First-principles data

Task: estimate the r²SCAN+rVV10 result for V2Se5 in I4/mmm.
Answer: DOS near EF (about ±0.2 eV) 0.707 states/eV per atom

Q: What does DFT-PBEsol give for Nb4CN3 in Imm2 (+2.4% uniaxial strain along [010])?
A: The DOS near EF (about ±0.2 eV) is 0.399 states/eV per atom, the E_strained − E_unstrained is 14.05 meV atom⁻¹ and the applied uniaxial stress (σ > 0 for tension) is 17.34 GPa.

Task: estimate the DFT-PBE result for SrHg intermetallic in Pm-3m, no. 221.
Answer: DOS near EF (about ±0.2 eV) 0.659 states/eV per atom, mean magnitude of the group velocity on the Fermi surface 6.135 10⁵ m/s, Voigt–Reuss–Hill shear modulus 15.13 GPa, Young's modulus E in the Hill approximation 38.39 GPa, elastic constant C11 44.14 GPa and elastic constant C12 19.40 GPa

Q: What does DFT-r2SCAN give for CoSn2 intermetallic in I4/mcm, no. 140 ((001) in-plane biaxial strain of +3%)?
A: The DOS near EF (about ±0.2 eV) is 0.444 states/eV per atom, the E_strained − E_unstrained is 23.13 meV atom⁻¹ and the mean in-plane stress σ∥ (positive = tensile) is 6.564 GPa.

Q: What does rev-vdW-DF2 give for NbPtSe2Te2 in Pm, no. 6?
A: The DOS near EF (about ±0.2 eV) is 0.647 states/eV per atom.

Task: estimate the LDA (VWN) result for tungsten boride (WB4) in Immm, no. 71 ((001) in-plane biaxial strain of -0.75%).
Answer: DOS near EF (about ±0.2 eV) 0.085 states/eV per atom

Task: estimate the DFT (LDA) result for MoGeSi in I4mm, no. 107 ((001) in-plane biaxial strain of +0.75%) (remark: doubtful).
Answer: DOS near EF (about ±0.2 eV) 0.125 states/eV per atom

Q: What does DFT (LDA) give for half-Heusler NiZnSb?
A: The DOS near EF (about ±0.2 eV) is 0.352 states/eV per atom and the mean magnitude of the group velocity on the Fermi surface is 8.945 10⁵ m/s.

Q: What does r²SCAN+SOC give for ordered In0.8Ga0.2Bi in R3m, no. 160 (under biaxial strain of +2.25% in the (0001) plane, other dimensions fixed) (remark: doubtful)?
A: The DOS near EF (about ±0.2 eV) is 0.141 states/eV per atom.

Q: What does PW91 give for a free-standing 2D crystal of zinc aluminum sulfide (ZnAl2S4)?
A: The DOS near EF (about ±0.2 eV) is 0.157 states/eV per atom.

Task: estimate the WC+SOC result for simple cubic Sn (remark: doubtful).
Answer: DOS near EF (about ±0.2 eV) 0.573 states/eV per atom

Task: estimate the DFT (LDA) result for neodymium ruthenium oxide (NdRuO3) in Pm-3m, no. 221.
Answer: DOS near EF (about ±0.2 eV) 2.762 states/eV per atom, spin polarization ratio near the Fermi energy 76.52 % and largest single-site spin moment (m_max) 3.258 Bohr magnetons

Task: estimate the DFT-PBEsol result for Sr2TiNbO6 in P4/mmm.
Answer: DOS near EF (about ±0.2 eV) 0.198 states/eV per atom

Q: What does DFT-PBEsol give for gamma-CuTi-type TiAg (under 3 GPa) (remark: doubtful)?
A: The DOS near EF (about ±0.2 eV) is 0.496 states/eV per atom and the mean magnitude of the group velocity on the Fermi surface is 3.580 10⁵ m/s.

Q: What does rev-vdW-DF2 give for niobium rhenium sulfide (NbReS4) in P-6m2, no. 187 (under 0.5 GPa)?
A: The DOS near EF (about ±0.2 eV) is 0.760 states/eV per atom.

Q: What does DFT-PBEsol give for K2OsCl5Br in I4mm, no. 107?
A: The DOS near EF (about ±0.2 eV) is 0.610 states/eV per atom, the spin polarization ratio near the Fermi energy is -99.79 % and the largest single-site spin moment (m_max) is 1.438 Bohr magnetons.

Q: What does r²SCAN+SOC give for LiIrIn2 intermetallic in Fm-3m, no. 225?
A: The DOS near EF (about ±0.2 eV) is 0.354 states/eV per atom and the mean magnitude of the group velocity on the Fermi surface is 8.798 10⁵ m/s.

Task: estimate the DFT-PBE result for orthorhombic NiGe in Pnma (at 6 GPa).
Answer: DOS near EF (about ±0.2 eV) 0.273 states/eV per atom

Task: estimate the TPSS result for lanthanum silver indium antimonide (La2AgInSb4) in P-4m2, no. 115 (under 1.5 GPa).
Answer: DOS near EF (about ±0.2 eV) 0.435 states/eV per atom

Task: estimate the DFT (LDA) result for Si5C4Sn in R3m (at 3 GPa).
Answer: DOS near EF (about ±0.2 eV) 0.221 states/eV per atom

Q: What does LAK give for Pb2C in Imm2 (at 4 GPa)?
A: The DOS near EF (about ±0.2 eV) is 0.257 states/eV per atom.

Q: What does DFT-PBE give for Ta2GaC MAX phase in P63/mmc?
A: The DOS near EF (about ±0.2 eV) is 0.396 states/eV per atom.

Q: What does PW91 give for half-Heusler MgCuBi ((110) in-plane biaxial strain of +1.5%)?
A: The DOS near EF (about ±0.2 eV) is 0.199 states/eV per atom and the mean magnitude of the group velocity on the Fermi surface is 7.500 10⁵ m/s.

Q: What does revPBE give for a free-standing 2D crystal of NbSSe?
A: The DOS near EF (about ±0.2 eV) is 0.878 states/eV per atom.

Task: estimate the DFT-PBE result for CoNiAl intermetallic in I4mm, no. 107 (ε_[110] = +1.5%, uniaxial).
Answer: DOS near EF (about ±0.2 eV) 1.384 states/eV per atom, mean magnitude of the group velocity on the Fermi surface 1.863 10⁵ m/s, spin polarization ratio near the Fermi energy -63.86 %, largest single-site spin moment (m_max) 1.015 Bohr magnetons, E_strained − E_unstrained 1.074 meV atom⁻¹ and applied uniaxial stress (σ > 0 for tension) 2.220 GPa

Q: What does DFT-PBEsol give for NiPt intermetallic in R-3m, no. 166?
A: The DOS near EF (about ±0.2 eV) is 1.459 states/eV per atom, the mean magnitude of the group velocity on the Fermi surface is 3.389 10⁵ m/s, the spin polarization ratio near the Fermi energy is -67.08 % and the largest single-site spin moment (m_max) is 0.825 Bohr magnetons.
Experiment gives Ni0.5Pt0.5 (alloy, Fm-3m) an ordered moment of 0.28 μB (for Ni, magnetic diffuse neutron scattering).

Q: What does DFT-PBEsol give for Nb4CP3 in Pmmm, no. 47 (under 20 GPa)?
A: The DOS near EF (about ±0.2 eV) is 0.510 states/eV per atom.

Q: What does DFT-PBEsol give for erbium thallium selenide (ErTlSe2) in R-3m, no. 166?
A: The DOS near EF (about ±0.2 eV) is 0.948 states/eV per atom, the mean magnitude of the group velocity on the Fermi surface is 0.907 10⁵ m/s, the spin polarization ratio near the Fermi energy is -75.19 % and the largest single-site spin moment (m_max) is 2.660 Bohr magnetons.

Task: estimate the DFT-PBEsol result for Ti3Ag in Pm-3m.
Answer: DOS near EF (about ±0.2 eV) 1.786 states/eV per atom, Voigt–Reuss–Hill shear modulus 19.80 GPa, Young's modulus E in the Hill approximation 56.45 GPa, elastic constant C11 157.4 GPa, elastic constant C12 110.2 GPa and elastic constant C44 17.59 GPa

Task: estimate the DFT-PBEsol result for Sn2C3Si3 in Cm (+1.5% uniaxial strain along [001]).
Answer: DOS near EF (about ±0.2 eV) 0.185 states/eV per atom, E_strained − E_unstrained 1.860 meV atom⁻¹ and applied uniaxial stress (σ > 0 for tension) 2.251 GPa

Q: What does DFT (LDA) give for NbTaRuCo5 intermetallic in Pmm2, no. 25?
A: The DOS near EF (about ±0.2 eV) is 0.975 states/eV per atom.

Q: What does DFT (LDA) give for NaTiSSe in Pmm2?
A: The DOS near EF (about ±0.2 eV) is 0.811 states/eV per atom, the mean magnitude of the group velocity on the Fermi surface is 1.533 10⁵ m/s, the spin polarization ratio near the Fermi energy is 46.21 % and the largest single-site spin moment (m_max) is 0.630 Bohr magnetons.